{"formula": "SnPtTe4", "case": "sheet", "xc": "HSE", "calculated electronic band gap [eV]": 0.40}
{"formula": "trigonal Mg2CdZnO4", "sg": "P3m1, trigonal", "case": "P3m1 order with 20% unlike pairs", "xc": "revPBE", "calculated electronic band gap [eV]": 0.90}
{"formula": "MnPtNi2", "sg": "Cmmm", "xc": "LAK", "remark": "not the ground state", "calculated electronic band gap [eV]": 0.00}
{"formula": "orthorhombic InGaAlSb3", "sg": "Imm2, orthorhombic", "xc": "HSE06@PBE", "calculated electronic band gap [eV]": 0.88}
{"formula": "O1-NiO2", "sg": "P-3m1", "xc": "LDA", "calculated electronic band gap [eV]": 0.61}
{"formula": "Ti3Co3Ge2Si", "sg": "P-6", "case": "-2% biaxial strain in the (0001) plane", "xc": "GGA-PBE", "calculated electronic band gap [eV]": 0.00}
{"formula": "trigonal SnBi2Sb2Te7", "sg": "P3m1, trigonal", "xc": "rev-vdW-DF2", "calculated electronic band gap [eV]": 0.15}
{"formula": "LiBr", "case": "sheet", "xc": "revTPSS", "calculated electronic band gap [eV]": 5.76}
{"formula": "monoclinic ZnGeN2", "sg": "P21/c, monoclinic", "expt.": "ZnGeN2 (Pna21): band gap 3.2 eV", "xc": "GGA-PBE", "calculated electronic band gap [eV]": 1.46}
{"formula": "KClF4", "sg": "I4/mcm", "case": "on the lattice of KBrF4", "xc": "PBEsol+D3(BJ)", "calculated electronic band gap [eV]": 3.47}
{"formula": "cubic Nb", "sg": "Im-3m, cubic", "case": "at 4 GPa", "expt.": "Nb (Im-3m) at ambient pressure: band gap 0 eV (a metal, no gap)", "xc": "LAK", "calculated electronic band gap [eV]": 0.00}
{"formula": "orthorhombic Li2SiO3", "sg": "Cmc21, orthorhombic", "xc": "GW (G₀W₀@PBE)", "calculated electronic band gap [eV]": 8.14}
{"formula": "triclinic FeC2N2S2", "sg": "P-1, triclinic", "case": "+1.6% biaxial strain in the (001) plane", "expt.": "unstrained FeC2N2S2 (C2/m): band gap 3.2 eV (powder, diffuse reflectance)", "xc": "optB88-vdW", "calculated electronic band gap [eV]": 0.26}
{"formula": "tetragonal SrLaAlO4", "sg": "I4mm, tetragonal", "xc": "r²SCAN", "calculated electronic band gap [eV]": 3.54}
{"formula": "cubic RbBr", "sg": "Pm-3m, cubic", "case": "+6.75% shear strain between [001] and [110]", "expt.": "unstrained RbBr (NaCl structure, Fm-3m): band gap 7.51 eV", "xc": "GGA-PBE", "calculated electronic band gap [eV]": 3.86}
{"formula": "trigonal InGaAlAs3", "sg": "P3m1, trigonal", "xc": "GW (G₀W₀@PBE)", "calculated electronic band gap [eV]": 0.63}
{"formula": "orthorhombic WO3", "sg": "Pbca, orthorhombic", "expt.": "WO3 (monoclinic, P21/c): band gap 2.61 eV (powder, UV-vis diffuse reflectance)", "xc": "TPSS", "calculated electronic band gap [eV]": 1.57}
{"formula": "gamma-GeTe", "expt.": "GeTe (amorphous): optical gap 0.7 eV (298 K, Tauc gap)", "xc": "rev-vdW-DF2", "calculated electronic band gap [eV]": 0.42}
{"formula": "monoclinic ordered Hf0.5Ti0.5B", "sg": "P21/m, monoclinic", "case": "+1% biaxial strain in the (001) plane", "xc": "GGA-PBEsol", "calculated electronic band gap [eV]": 0.00}
{"formula": "rhombohedral ordered PbSe0.5Te0.5", "sg": "R-3m, rhombohedral", "case": "+2% biaxial strain in the (0001) plane", "expt.": "unstrained PbSe0.5Te0.5 (alloy, Fm-3m): band gap 0.3 eV (300 K, optical gap)", "xc": "revPBE", "calculated electronic band gap [eV]": 0.42}
{"formula": "monoclinic Pb6S3Se2Te", "sg": "P2/m, monoclinic", "case": "-3% uniaxial strain along [100]", "xc": "LDA", "calculated electronic band gap [eV]": 0.00}
{"formula": "GeSi2O6", "sg": "C2", "case": "+1.2% uniaxial strain along [001]", "xc": "GGA-PBEsol", "calculated electronic band gap [eV]": 4.68}
{"formula": "tetragonal KCdSb", "sg": "P4/nmm, tetragonal", "case": "-0.75% uniaxial strain along [110]", "xc": "r²SCAN", "remark": "doubtful: the gap is so narrow that the bands may be crossed or inverted", "calculated electronic band gap [eV]": 0.07}
{"formula": "alpha-SnO", "sg": "P4/nmm, tetragonal", "expt.": "band gap 0.7 eV", "xc": "PBE+D3(BJ)", "calculated electronic band gap [eV]": 0.00}